We ran GGA-PBEsol on 4H-GeC (-1% biaxial strain parallel to (0001)) (remark: without LO-TO splitting) and found that its highest phonon wavenumber at q = 0 (without LO–TO splitting) is 779 1/cm.
We ran GGA-PBEsol on hexagonal ZnS (-1.6% biaxial strain parallel to (0001)) (remark: without LO-TO splitting) and found that its highest phonon wavenumber at q = 0 (without LO–TO splitting) is 343 1/cm. Experimentally, unstrained ZnS (F-43m) has a highest zone-centre phonon of 278 cm⁻¹ (at 16 K, by Raman scattering).
When ordered PbS0.5Se0.5 [P4/mmm, No. 123] (+3% [001] uniaxial strain, lateral dimensions fixed) is calculated with WC (remark: without LO-TO splitting), the highest phonon wavenumber at q = 0 (without LO–TO splitting) is 97 1/cm.
We ran MACE-MPA-0 (machine-learned potential) on Cr4 Mo1 N5 [R-3m, No. 166] (remark: without LO-TO splitting) and found that its highest phonon wavenumber at q = 0 (without LO–TO splitting) is 460 1/cm.
We ran GFN1-xTB (tight binding) on ordered Sn0.25Si0.75 [P-3m1, No. 164] (-0.5% biaxial strain parallel to (10-10)) (remark: without LO-TO splitting) and found that its highest phonon wavenumber at q = 0 (without LO–TO splitting) is 462 1/cm.
We ran WC on tetragonal perovskite PbTiO3 (remark: without LO-TO splitting) and found that its highest phonon wavenumber at q = 0 (without LO–TO splitting) is 581 1/cm. Experimentally, it has a highest zone-centre phonon of 794 cm⁻¹ (tetragonal, single crystal, A1(LO3) mode, Raman).
When Ag2PbHfS4 [C2/m] is calculated with PET-OMat-S (machine-learned potential) (remark: without LO-TO splitting), the highest phonon wavenumber at q = 0 (without LO–TO splitting) is 294 1/cm.
When a free-standing 2D crystal of Ge1 S1 Se1 (in the SnSSe lattice) is calculated with GGA-PBE (remark: without LO-TO splitting), the highest phonon wavenumber at q = 0 (without LO–TO splitting) is 308 1/cm.
When orthorhombic CaCl2 [Pnnm, No. 58] (+1% biaxial strain parallel to (100)) is calculated with GGA-PBEsol (remark: without LO-TO splitting), the highest phonon wavenumber at q = 0 (without LO–TO splitting) is 245 1/cm.
We ran PET-MAD-S 1.6 (machine-learned potential) on Cl1 Cu1 La1 Sb1 [R3m, No. 160] (remark: without LO-TO splitting) and found that its highest phonon wavenumber at q = 0 (without LO–TO splitting) is 302 1/cm.
When a free-standing 2D crystal of Nb1 Se2 is calculated with GGA-PBE (remark: without LO-TO splitting), the highest phonon wavenumber at q = 0 (without LO–TO splitting) is 285 1/cm.
When O4 Si1 Zr1 [Cmmm, No. 65] (under 12 GPa) is calculated with MACE-MPA-0 (machine-learned potential) (remark: without LO-TO splitting), the highest phonon wavenumber at q = 0 (without LO–TO splitting) is 862 1/cm. Experiment gives O4 Si1 Zr1 (zircon, tetragonal, I41/amd) at ambient pressure a highest zone-centre phonon of 1008 cm⁻¹ (Raman spectroscopy).
We ran r2SCAN+rVV10 on Li2SnN2 [P-3m1] (+1.12% shear strain between [0001] and [1-100]) (remark: without LO-TO splitting) and found that its highest phonon wavenumber at q = 0 (without LO–TO splitting) is 597 1/cm.
When C2 Si1 V1 [P3m1, No. 156] is calculated with PET-MAD-S 1.6 (machine-learned potential) (remark: without LO-TO splitting), the highest phonon wavenumber at q = 0 (without LO–TO splitting) is 842 1/cm.
When ordered In0.5Al0.5N [P3m1, No. 156] (under uniaxial strain of +1% in the [0001] direction) is calculated with PET-OMat-S (machine-learned potential) (remark: without LO-TO splitting), the highest phonon wavenumber at q = 0 (without LO–TO splitting) is 684 1/cm.
When ordered Mg0.5Zn0.5O [P-6m2, No. 187] (-1% biaxial strain parallel to (10-10)) is calculated with GGA-PBEsol (remark: without LO-TO splitting), the highest phonon wavenumber at q = 0 (without LO–TO splitting) is 508 1/cm.
We ran GGA-PBEsol on antifluorite Li2S (remark: without LO-TO splitting) and found that its highest phonon wavenumber at q = 0 (without LO–TO splitting) is 388 1/cm. In experiments on Li2S (Fm-3m), the highest zone-centre phonon is 373 cm⁻¹ (powder, Raman spectroscopy).
We ran MACE-MPA-0 (machine-learned potential) on Hg1 S4 Se1 Zn4 [R3m, No. 160] (remark: without LO-TO splitting) and found that its highest phonon wavenumber at q = 0 (without LO–TO splitting) is 310 1/cm.
We ran GGA-PBEsol on Gd2O2Se [P-3m1] (remark: without LO-TO splitting) and found that its highest phonon wavenumber at q = 0 (without LO–TO splitting) is 429 1/cm.
When fluorite-type SnO2 is calculated with PET-MAD-S 1.6 (machine-learned potential) (remark: without LO-TO splitting), the highest phonon wavenumber at q = 0 (without LO–TO splitting) is 546 1/cm. In the lab, SnO2 (rutile, P42/mnm) shows a highest zone-centre phonon of 782 cm⁻¹ (single crystal, B2g).
We ran MACE-MPA-0 (machine-learned potential) on ScTaO4 [Pnc2] (+1.6% uniaxial strain along [001]) (remark: without LO-TO splitting) and found that its highest phonon wavenumber at q = 0 (without LO–TO splitting) is 821 1/cm.
When Hf1 O6 Sr2 Ti1 [Amm2, No. 38] is calculated with MACE-MPA-0 (machine-learned potential) (remark: without LO-TO splitting), the highest phonon wavenumber at q = 0 (without LO–TO splitting) is 778 1/cm.
When Cd1 Cr6 Ge1 [Pm-3, No. 200] is calculated with MACE-MPA-0 (machine-learned potential) (remark: without LO-TO splitting), the highest phonon wavenumber at q = 0 (without LO–TO splitting) is 242 1/cm.
We ran r²SCAN on fluorite-type CoSi2 [Fm-3m] (-3% biaxial strain in the (001) plane, other dimensions held) (remark: without LO-TO splitting) and found that its highest phonon wavenumber at q = 0 (without LO–TO splitting) is 395 1/cm.